Calculated properties

Calculations on Pb2ZrTiO6 (P4/mmm) with DFT-PBE yield a hole effective mass (harmonic mean over directions) of 0.445 m_e. With LDA+U, we obtain for SnSiO₄ (No. 65) a shear modulus (VRH average) of 125.1 GPa, a VRH Young's modulus of 321.3 GPa, a Hill-averaged Poisson ratio of 0.284, an aggregate compressional wave velocity VP of 8.371 km s⁻¹ and a S-wave velocity of the polycrystalline material of 4.596 km s⁻¹. Calculations on Ba₂SnTiO₆ (No. 123) (pressurized to 8 GPa) with vdW-DF yield an electron band mass of 0.37 m_e. Calculations on Ag₂Cu₃Cl₄Br (No. 160) with DFT-PBEsol yield an atomic volume of 21.7 Å³ per atom. With LAK, we obtain for Ga₄AlAs₅ (No. 160) (remark: doubtful: it includes the strain energy of another functional's geometry) a ΔEf of -0.51 eV atom⁻¹. Calculations on wurtzite InAs (P63mc) with DFT-PBE yield a minimum optical phonon frequency ω_min at the Γ point (imaginary modes negative) of 39.57 1/cm. Calculations on In4AlN4As (Imm2) with PET-OMat-S (machine-learned potential) yield a shear modulus (VRH average) of 35.09 GPa, a VRH Young's modulus of 94.72 GPa, a Hill-averaged Poisson ratio of 0.349, a theoretical Vickers hardness (Hv, empirical model) of 5.299 GPa, an aggregate compressional wave velocity VP of 5.002 km s⁻¹ and a S-wave velocity of the polycrystalline material of 2.406 km s⁻¹. Calculations on an isolated sheet of Sb₂SeTe₂ with PW91 yield a hole effective mass (harmonic mean over directions) of 0.232 m_e. With DFT (r2SCAN), we obtain for WC-type NbN a Fermi-level density of states of 0.083 states/eV per atom. With DFT (r2SCAN), we obtain for TaNbSe₂Te₂ (No. 187) (remark: doubtful: it includes the strain energy of another functional's geometry) a ΔEf of -0.63 eV atom⁻¹. With PW91, we obtain for VCuO2 (P63/mmc) (at 3 GPa) a DOS near EF (about ±0.2 eV) of 0.647 states/eV per atom, a spin polarization near EF of 99.75 % and a largest local magnetic moment (spin contribution) of 1.788 Bohr magnetons. With EAM (force field), we obtain for FeCoNi2 (R-3m) an atomic volume of 11.1 Å³ per atom. Calculations on Pt4GeSi3 (Pm) with WC (remark: doubtful: it includes the strain energy of another functional's geometry) yield a ΔEf of -0.63 eV atom⁻¹. With MACE-MPA-0 (machine-learned potential), we obtain for TiSiC2 (P3m1) a minimum optical phonon frequency ω_min at the Γ point (imaginary modes negative) of 95.57 1/cm. Calculations on HfZrNi₂Sn₂ (No. 160) (uniaxial strain ∥ [0001]: +2%) with GW (G₀W₀@PBE) yield a theoretical smallest direct gap of 1.095 eV. With PET-OMat-S+D3(BJ) (machine-learned potential), we obtain for cinnabar (HgS) (No. 154) (ε_biax = -2% in the (0001) plane) (remark: without LO-TO splitting) an ω_max(Γ) of 317 1/cm. As measured, unstrained HgS (P3121) has a highest zone-centre phonon of 342 cm⁻¹ (Raman and infrared spectroscopy). Calculations on CdHgTe2 (P-4m2) with B3LYP yield a theoretical smallest direct gap of 0.873 eV. Calculations on beta-tridymite SiO2 (P63/mmc) with DFT (LDA) (remark: doubtful) yield a hole effective mass (harmonic mean over directions) of 1.439 m_e. Calculations on Li4Zr2SiGeO10 (P-4m2) with DFT-PBE yield a ΔEf of -2.60 eV atom⁻¹. With DFT-PBEsol, we obtain for AuAg₃ (No. 59) (uniaxial strain ∥ [010]: -1.2%) a DOS near EF (about ±0.2 eV) of 0.247 states/eV per atom and a uniaxial stress σ (positive in tension) of -1.503 GPa. Calculations on PbHf₂SiO₈ (No. 6) with DFT (r2SCAN) yield an atomic volume of 11.6 Å³ per atom. With DFT (r2SCAN), we obtain for Ge₂Sb₂SeSTe₃ (No. 8) (pressurized to 8 GPa) a lattice parameter a of 12.57 angstrom, a lattice parameter b of 5.638 angstrom, a unit cell dimension c of 8.904 angstrom, a density ρ of 6.513 g/cc, an average nearest-neighbor distance ⟨dNN⟩ of 2.672 angstrom and a shortest center-to-vertex distance in the S coordination polyhedron of 2.559 angstrom. With PBE+U, we obtain for Na₂FeCr₃O₈ (No. 12) a ΔEf of -2.02 eV atom⁻¹. Calculations on Ag₃Cu₂In (No. 187) with PET-OMat-S (machine-learned potential) yield a minimum optical phonon frequency ω_min at the Γ point (imaginary modes negative) of 43.05 1/cm. Calculations on PdPtCo₂O₄ (No. 12) with SevenNet-l3i5 (machine-learned potential) yield an atomic volume of 10.8 Å³ per atom. With rVV10, we obtain for ZrTe₂ (No. 164) (at the lattice parameters of IrTe₂) a Fermi-level density of states of 0.360 states/eV per atom and an average vF of 3.554 10⁵ m/s. With PET-OMat-S (machine-learned potential), we obtain for FePO₃ (No. 160) (ε_biax = -0.5% in the (0001) plane) a strain energy of 0.467 meV/atom and an average in-plane stress (tensile positive) of -1.129 GPa. Calculations on ReO3-type WO₃ (+2.4% strain along [111], no Poisson relaxation) with GW (G₀W₀@PBEsol) yield a theoretical bandgap of 1.06 eV. Experiment gives unstrained WO3 (phase not stated) a band gap of 2.8 eV (indirect, approximate). With PET-OMat-S (machine-learned potential), we obtain for Ir₂Pd (No. 139) (remark: without LO-TO splitting) an ω_max(Γ) of 189 1/cm. Calculations on trigonal Se (No. 154) with DFT (LDA) yield an atomic volume of 23.0 Å³ per atom. In the lab, it shows a volume of 27.26 Å³/atom (diffraction). With DFT (LDA), we obtain for SrAu₂O₄ (No. 88) a lattice parameter a of 6.093 angstrom, a unit cell dimension c of 10.10 angstrom, a density ρ of 9.668 g/cc and an average nearest-neighbor distance ⟨dNN⟩ of 2.071 angstrom. In experiments on it, a = 6.183, c = 10.17 Å (powder X-ray diffraction). With PBE0, we obtain for an isolated sheet of GeBiInTe₄ (both in-plane lattice constants changed by +1%) (remark: doubtful) an ionization energy of 5.66 eV.